- TaNi6Tl (space group P4/mmm): GGA-PBEsol (remark: without LO-TO splitting) highest phonon wavenumber at q = 0 (without LO–TO splitting) 257 1/cm
- MnRuAl (space group P4/nmm): GGA-PBEsol (remark: without LO-TO splitting) highest phonon wavenumber at q = 0 (without LO–TO splitting) 378 1/cm
- CuSnF6 (space group P-1), -1.5% uniaxial deformation along [010]: HSE06 (remark: without LO-TO splitting) highest phonon wavenumber at q = 0 (without LO–TO splitting) 634 1/cm
- ordered SnS0.25Te0.75 (space group C2/m): PET-OMat-S (machine-learned potential) (remark: without LO-TO splitting) highest phonon wavenumber at q = 0 (without LO–TO splitting) 144 1/cm
- YGaAl3N5 (space group Imm2): GGA-PBEsol (remark: without LO-TO splitting) highest phonon wavenumber at q = 0 (without LO–TO splitting) 770 1/cm
- h-BN (space group P63/mmc), +3.6% shear strain between [11-20] and [0001]: r2SCAN+rVV10 (remark: doubtful: differences from other cells or methods may come from unequal k-meshes, smearings or other settings; without LO-TO splitting) highest phonon wavenumber at q = 0 (without LO–TO splitting) 1371 1/cm [experiment: unstrained BN (hexagonal, P63/mmc): highest zone-centre phonon = 1370 cm⁻¹ (Lorentz oscillator parameters from literature infrared data)]
- InGaSSe2 (space group Cc): GGA-PBEsol (remark: without LO-TO splitting) highest phonon wavenumber at q = 0 (without LO–TO splitting) 370 1/cm
- tantalum tetratelluride (space group P4/mcc), shear strain of +3.38% between the [110] and [001] directions: PET-OMat-S (machine-learned potential) (remark: without LO-TO splitting) highest phonon wavenumber at q = 0 (without LO–TO splitting) 178 1/cm
- MgCd5Te6 (space group R3): r²SCAN (remark: without LO-TO splitting) highest phonon wavenumber at q = 0 (without LO–TO splitting) 241 1/cm
- Ga5AlP4As2 (space group P3m1), -1% uniaxial deformation along [11-20]: r²SCAN (remark: without LO-TO splitting) highest phonon wavenumber at q = 0 (without LO–TO splitting) 464 1/cm
- ordered In0.2Al0.8P0.6As0.4 (space group Imm2): LDA (remark: without LO-TO splitting) highest phonon wavenumber at q = 0 (without LO–TO splitting) 448 1/cm
- ordered Ga0.6Al0.4Sb (space group Imm2): r²SCAN (remark: without LO-TO splitting) highest phonon wavenumber at q = 0 (without LO–TO splitting) 321 1/cm
- Ni5Au (space group P4/mmm): GGA-PBEsol (remark: without LO-TO splitting) highest phonon wavenumber at q = 0 (without LO–TO splitting) 279 1/cm
- Pt2B (space group P63/mmc), shear strain of +1.12% between the [0001] and [11-20] directions: GGA-PBEsol (remark: without LO-TO splitting) highest phonon wavenumber at q = 0 (without LO–TO splitting) 548 1/cm
- wolframite-type scandium orthoniobate (space group P2/c), -2% uniaxial deformation along [001]: r²SCAN (remark: without LO-TO splitting) highest phonon wavenumber at q = 0 (without LO–TO splitting) 823 1/cm
- Na2AlH5 (space group P4/mmm): SevenNet-0 (machine-learned potential) (remark: without LO-TO splitting) highest phonon wavenumber at q = 0 (without LO–TO splitting) 1648 1/cm